Crystal  Space group  lab value  Functional  Atomic volume [Å³/atom]
HfTiCoNi  Amm2  -  SevenNet-0 (machine-learned potential)  15.0
CuS  Fm-3m, #225  CuS (P63/mmc): volume 16.82 Å³/atom (55 K, diffraction)  PBEsol+SOC  13.9
SiC  I212121, #24  SiC (R3m): volume 10.33 Å³/atom (diffraction)  DFT (r2SCAN)  11.0
K2PbBr4  C2/m, #12  -  PET-MAD-S 1.6 (machine-learned potential)  36.3